DFT results

Compound & Symmetry & System & Method & Remark & Result & experimental value \\
\hline
PtPd6Ag2 & C2/m & - & PBEsol & - & Debye temperature (elastic) 285.8 K & - \\
ordered PbS$_{0.5}$Te$_{0.5}$ & R$\bar{3}$m & neutral lead on the sulfur site, 32-atom cell & r²SCAN & - & avg. 1NN radial relaxation around the defect (+ outward, − inward) 0.104 angstrom; maximum displacement of a host atom from its unrelaxed position 0.134 angstrom & - \\
wurtzite beryllium oxide & - & - & HSE12 & - & theoretical largest eigenvalue gap in the neighborhood of the Fermi level 10.17 eV; theoretical gap between the highest occupied and lowest unoccupied levels 10.17 eV & band gap 10.6 eV \\
TiMoSi$_{4}$(100) surface & C2/m & 13.5 Å film & HSE06 & - & density of states within about 0.2 eV of the Fermi energy 0.402 states/eV per atom & - \\
Bi$_{3}$InSe$_{6}$(100) surface & Cmc2$_{1}$ & 11.5 Å film & HSE06 & - & theoretical min. direct gap 2.252 eV & - \\
ordered Hf$_{0.125}$Ti$_{0.875}$N & C2/m & vanadium substituting for titanium (site 4 of 4), 1 in 21 & r²SCAN & - & unit cell dimension a 6.040 angstrom; length of lattice vector b 8.533 angstrom; unit cell dimension c 6.055 angstrom; mean dopant–neighbour distance over the 6 closest atoms 2.133 angstrom; volumetric strain based on volume per atom -0.338 % & - \\
MgSc$_{2}$SnN$_{4}$ & Pmm2 & neutral tin vacancy, 32-atom cell, from the pure elements & LDA & doubtful: it includes the strain energy of another functional's geometry & formation energy 6.88 eV & - \\
CdHg$_{2}$Zn$_{2}$Se$_{5}$(010) surface & Imm2 & 6.3 Å film & HISS & doubtful: it includes the strain energy of another functional's geometry & E$_{surf}$ 0.33 J/m² & - \\
Ag$_{4}$CuIn & P4/mmm & - & LDA & - & density of states within about 0.2 eV of the Fermi energy 0.288 states/eV per atom & - \\
TiCoAl$_{2}$(11$\bar{2}$0) surface & R3m & 4.3 Å film & r²SCAN & - & density of states within about 0.2 eV of the Fermi energy 0.870 states/eV per atom & - \\
CsCl-type PdAl & - & cadmium substituting for palladium, 1 in 16 & AM05 & doubtful: it includes the strain energy of another functional's geometry & energy of substitution 2.31 eV & - \\
Ge$_{5}$Si & P2/m & - & r²SCAN & - & theoretical largest eigenvalue gap in the neighborhood of the Fermi level 0.491 eV; theoretical gap between the highest occupied and lowest unoccupied levels 0.491 eV & - \\
SiO$_{2}$ (silica) & Ibam & vanadium substituting for silicon (site 2 of 2), 1 in 12 & PBEsol+SOC & - & net magnetic moment of the simulation cell (spin only) 1 Bohr magnetons; largest atomic spin magnetic moment 0.896 Bohr magnetons; maximum absolute local orbital moment 0.033 Bohr magnetons & - \\
KNa$_{2}$P(110) surface & Fm$\bar{3}$m & 7.6 Å film & HSE06 & - & theoretical min. direct gap 0.640 eV & - \\
PdNi & P3m1 & (11-20) surface, 5.3 Å film & SevenNet-l3i5 (machine-learned potential) & - & E$_{surf}$ 1.58 J/m² & - \\
SrIn$_{2}$N$_{2}$(11$\bar{2}$0) surface & P6$_{3}$/mmc & 3.5 Å film & r²SCAN & - & theoretical band gap 0.91 eV & - \\
ordered In$_{0.125}$Al$_{0.875}$N & Pm & carbon substituting for nitrogen (site 2 of 8), 1 in 16 & r²SCAN & - & energy of substitution 4.61 eV & - \\
Ag$_{2}$MnSnS$_{4}$ & I$\bar{4}$2m & cobalt substituting for silver, 1 in 8 & MACE-MPA-0+D3(BJ) (machine-learned potential) & - & energy of substitution 0.23 eV & - \\
Cd2Hg2ZnS5 & Cm & - & Stillinger-Weber (force field) & - & frequency of the lowest Γ-point optical mode (negative values denote imaginary frequencies) 59.95 cm⁻¹ & - \\
Ag$_{3}$PSe$_{4}$ & Pmn2$_{1}$ & bismuth substituting for silver (site 2 of 2), 1 in 12 & r²SCAN & - & mean dopant–neighbour distance over the 6 closest atoms 3.136 angstrom; volumetric strain based on volume per atom 3.063 % & - \\
Sc$_{5}$Te$_{3}$ & P$\bar{3}$1m & - & r²SCAN & - & density of states within about 0.4 eV of the Fermi energy 0.810 states/eV per atom & - \\
La5Y3S8 & R-3m & Sr substituting for La (site 1 of 3), 1 in 10 & PBEsol & - & energy of substitution 0.32 eV & - \\
Sc3BiTe2 & I4/mmm & (110) surface, 5.8 Å film & r²SCAN & - & density of states within about 0.2 eV of the Fermi energy 0.749 states/eV per atom & - \\
TiTaMo$_{4}$(100) surface & Cmmm & 8.9 Å film & r²SCAN & - & E$_{surf}$ 2.83 J/m² & - \\
Ti$_{5}$Ge$_{3}$ & P6$_{3}$/mcm & cadmium substituting for germanium, 1 in 12 & PBEsol & - & density of states within about 0.4 eV of the Fermi energy 0.761 states/eV per atom & - \\
ZrRhZnIn & F$\bar{4}$3m & tantalum substituting for zirconium, 1 in 8 & HSE06 & - & density of states within about 0.4 eV of the Fermi energy 0.195 states/eV per atom & - \\
BaBi5 & Immm & - & r²SCAN+SOC & doubtful: it includes the strain energy of another functional's geometry & formation energy per atom -0.33 eV per atom & - \\
In6Al7 & R-3m & - & r²SCAN & - & bulk modulus 56 GPa & - \\
Ta7Nb & I4/mmm & (100) surface, 4.6 Å film & LDA & - & work function 4.33 eV & - \\
EuRhAl4Si2 & P4/mmm & - & PBEsol & - & unit cell dimension a 4.144 angstrom; unit cell dimension c 8.186 angstrom; density 4.948 g/cm3; mean NN distance 2.532 angstrom; Si–neighbour distance averaged over the 5 closest atoms 2.532 angstrom & a = 4.176, c = 8.289 Å (295 K, diffraction) \\
TiNi$_{2}$Si$_{6}$(10$\bar{1}$0) surface & P$\bar{3}$m1 & 6.4 Å film & HSEsol & - & density of states within about 0.2 eV of the Fermi energy 0.396 states/eV per atom & - \\
IrRh(010) surface & Pmmn & 11.4 Å film & r²SCAN & - & mean NN distance 2.648 angstrom; film thickness t from the outermost nuclear positions 9.415 angstrom; separation of the closest pair of atoms 2.619 angstrom & - \\